Static dielectric constant, by material and method

wurtzite CdSe (P63mc). Calculations give 11.1 with PBEsol, 9.43 with HSE06, 9.6 with r2SCAN, 9.34 with PBE0 and 11.1 with LDA. Experiment gives 9.7 (low frequency) and 10.2 (300 K, for longitudinal acoustic mode).

ε-FeSi (P213). Calculations give 47.7 with r²SCAN+D3 and 56.6 with r²SCAN+D4, with PBEsol+U's ε∞. In the lab it is 300 (single crystal, 20 K, infrared reflectivity with Kramers-Kronig analysis).

KI (Fm-3m). Calculations give 5.457 with PBEsol, 5.05 with LDA, 5 with r2SCAN, 5.55 with HSE06 and 5.52 with PBE0. Experiment gives 4.94 (cubic, at 2 MHz), 5.1 and 5.11 (NaCl structure, 300 K, 500 Hz to 20 MHz).

Ca2BiVO6 (Cmc21). Calculations give 11.8 with HSE06 and 12.3 with r2SCAN. Measurements give 11.9 (by microwave resonance, on a polycrystal).

6H-A Ba3NiSb2O9. Calculations give 17.1 with r²SCAN+U and HSE06. In the lab it is 14 (ceramic, at 7.8 GHz).

cubic perovskite KZnF3 (Pm-3m). Calculations give 10.12 with PBE, 9.083 with PBEsol+D3(BJ) and 8.34 with r2SCAN. Measurements give 8.85.

chalcocyanite (CuSO4). Calculations give 11.9 with PBE, 7.62 with PBE0, 7.04 with r²SCAN+rVV10, with HSE06's ε∞, 12.8 with PBEsol and 15.9 with LDA. Measurements give 10.3 (298 K) and 10.31 (291 K, at 63 MHz, powder value converted to compact solid, high-frequency powder measurement).

rock-salt LiF. Calculations give 9.89 with PBE0, 8.25 with r²SCAN0, 10.51 with PBE, 8.5 with r2SCAN and 9.2 with PBEsol. Measurements give 9 (298 K, dc), 8.9 (table mostly at 300 K) and 9.27 (298 K, static field).